Simulation summary

Pt6Ni5P (space group Immm), (001) surface, 11.5 Å film by HSE → calculated band-gap energy 0.0 eV
NiAu (space group P4/nmm, No. 129), (001)-oriented surface, 20.8 Å thick film by HSE → calculated band-gap energy 0.0 eV
AgCuSb (space group P4/nmm, No. 129) by HSE → calculated band-gap energy 0.0 eV
KGdS2 (space group R-3m, No. 166), (11-20)-oriented surface, 6.1 Å thick film by HSE → calculated band-gap energy 2.5 eV [experiment: KGdS2 (R-3m): band gap 3.76 eV (doped, band edge in photoluminescence excitation)]
ordered Hf0.5Ti1.5Mn (space group P4/mmm, No. 123), (101)-oriented surface, 8.6 Å thick film by PBEsol+DMFT → calculated band-gap energy 0.0 eV
RbScS2, (11-20)-oriented slab, thickness t ≈ 10 Å by DFT-LDA → calculated band-gap energy 1.5 eV
AuInSn (space group F-43m, No. 216), (110)-oriented surface, 11.7 Å thick film by HSE → calculated band-gap energy 0.0 eV
Zr6AlGa2N3 (space group C2/m, No. 12) by HSE → calculated band-gap energy 0.0 eV
Ti2TaAl9 (space group C2/m, No. 12) by r²SCAN → calculated band-gap energy 0.0 eV
double perovskite MgLa2PtO6, (010)-oriented surface, 5.6 Å thick film by r²SCAN → calculated band-gap energy 0.7 eV
Ca3RhIn3Ge2, (10-10)-oriented slab, about 13 Å thick, orientation given in the ordered crystal's axes, with yttrium in place of the outermost calcium by HSE → calculated band-gap energy 0.0 eV
ordered Hf0.5Zr0.5SnS4, (100)-oriented slab, thickness t ≈ 12 Å by HISS → calculated band-gap energy 1.7 eV
K2CdSbH (space group P21/m), (010) surface, 9.6 Å film by HSEsol → calculated band-gap energy 1.9 eV
TiFe2Al5 (space group I4/mmm, No. 139) by r²SCAN → calculated band-gap energy 0.0 eV
Sn3Si6C (space group Imm2) by HSE → calculated band-gap energy 0.0 eV
CoSn4 (space group I41/acd) by HSE12 → calculated band-gap energy 0.0 eV
WMn2Si (space group Fm-3m, No. 225), (110)-oriented surface, 10.1 Å thick film by HISS → calculated band-gap energy 0.0 eV
HfGe2BiO8 (space group I-4m2, No. 119), (100)-oriented surface, 6.8 Å thick film by HSE → calculated band-gap energy 0.0 eV
Sr4Zn2N2AsP (space group Pm, No. 6) by DFT-LDA → calculated band-gap energy 0.6 eV
VCu2 (space group P6/mmm), (10-10) surface, 17.9 Å film by r²SCAN → calculated band-gap energy 0.0 eV
CaRuNiSi2 (space group I-4m2, No. 119), (100)-oriented surface, 7.9 Å thick film by BLYP → calculated band-gap energy 0.0 eV
VMoSi4 (space group Cmme, No. 67) by HSE → calculated band-gap energy 0.0 eV
Rb2CuAuCl2Br4 (space group I4/mmm, No. 139) by GGA-PBEsol → calculated band-gap energy 0.4 eV
Rh2Au3Zn4 (space group P-3m1, No. 164), (10-10)-oriented surface, 7.4 Å thick film by r²SCAN → calculated band-gap energy 0.0 eV